First-principles data

Q: What does r2SCAN give for Sc$_2$WAl$_3$ (#63) (remark: the magnetic order is undecided)?
A: The maximum on-site magnetic moment is 0.22 μ_B, the μ_0M_s is 0.10 T, the magnitude of the spin polarisation of the Fermi-level density of states is 8 % and the energetic preference for ferromagnetism over the lowest-lying alternative ordering is 0.0 meV per magnetic atom.

Q: What does r2SCAN give for ZrCoP (#189)?
A: The maximum on-site magnetic moment is 0.90 μ_B, the μ_0M_s is 0.00 T, the magnitude of the spin polarisation of the Fermi-level density of states is 0.00 % and the energetic preference for ferromagnetism over the lowest-lying alternative ordering is -17 meV per magnetic atom.

Q: What does r2SCAN give for Zr11TiSn6 (P-31m)?
A: The maximum on-site magnetic moment is 1.04 μ_B, the μ_0M_s is 0.00 T, the magnitude of the spin polarisation of the Fermi-level density of states is 0.00 % and the energetic preference for ferromagnetism over the lowest-lying alternative ordering is -70.8 meV per magnetic atom.

Task: estimate the r²SCAN+U result for AlMoO5 (C2/c).
Answer: maximum on-site magnetic moment 0.73 μ_B, μ_0M_s 0.00 T and energetic preference for ferromagnetism over the lowest-lying alternative ordering -2 meV per magnetic atom

Task: estimate the r²SCAN+rVV10 result for SrCaNi (#11).
Answer: maximum on-site magnetic moment 0.21 μ_B, μ_0M_s 0.00 T, magnitude of the spin polarisation of the Fermi-level density of states 0.00 % and energetic preference for ferromagnetism over the lowest-lying alternative ordering -6 meV per magnetic atom

Task: estimate the r2SCAN result for Ni$_{30}$OsSi$_9$ (#8).
Answer: maximum on-site magnetic moment 0.89 μ_B, μ_0M_s 0.19 T and magnitude of the spin polarisation of the Fermi-level density of states 55 %

In experiments on Ca3Ru2O7 (Cmc21), the ordered moment is 1.95 μB (orthorhombic bilayer Ruddlesden-Popper, single crystal, for Ru, vibrating sample magnetometry).
Q: What does r2SCAN give for Ruddlesden-Popper bilayer calcium ruthenate (remark: the magnetic order is undecided)?
A: The maximum on-site magnetic moment is 1.13 μ_B, the μ_0M_s is 0.32 T, the magnitude of the spin polarisation of the Fermi-level density of states is 100 % and the energetic preference for ferromagnetism over the lowest-lying alternative ordering is 0.0 meV per magnetic atom.

Q: What does PBEsol give for La$_2$CeYTi$_2$O$_{10}$ (#6) (remark: the magnetic order is undecided)?
A: The maximum on-site magnetic moment is 0.78 μ_B, the μ_0M_s is 0.05 T, the magnitude of the spin polarisation of the Fermi-level density of states is 87 % and the energetic preference for ferromagnetism over the lowest-lying alternative ordering is 1 meV per magnetic atom.

Q: What does r2SCAN give for Co$_7$Ni$_3$ (#38)?
A: The maximum on-site magnetic moment is 2.02 μ_B, the μ_0M_s is 1.64 T, the magnitude of the spin polarisation of the Fermi-level density of states is 65 % and the energetic preference for ferromagnetism over the lowest-lying alternative ordering is 60 meV per magnetic atom.

Task: estimate the r2SCAN result for CaRhO3 (I4/m) (remark: the magnetic order is undecided).
Answer: maximum on-site magnetic moment 0.47 μ_B, μ_0M_s 0.19 T, magnitude of the spin polarisation of the Fermi-level density of states 34 % and energetic preference for ferromagnetism over the lowest-lying alternative ordering 1 meV per magnetic atom

Task: estimate the r2SCAN result for Ba5Ru6O24 (P-1) (remark: the magnetic order is undecided).
Answer: maximum on-site magnetic moment 0.79 μ_B, μ_0M_s 0.11 T, magnitude of the spin polarisation of the Fermi-level density of states 90 % and energetic preference for ferromagnetism over the lowest-lying alternative ordering -1 meV per magnetic atom

Q: What does r2SCAN give for Cr$_2$Ti$_6$N$_8$Te (#65)?
A: The maximum on-site magnetic moment is 2.84 μ_B, the μ_0M_s is 0.00 T, the magnitude of the spin polarisation of the Fermi-level density of states is 0.00 % and the energetic preference for ferromagnetism over the lowest-lying alternative ordering is -21 meV per magnetic atom.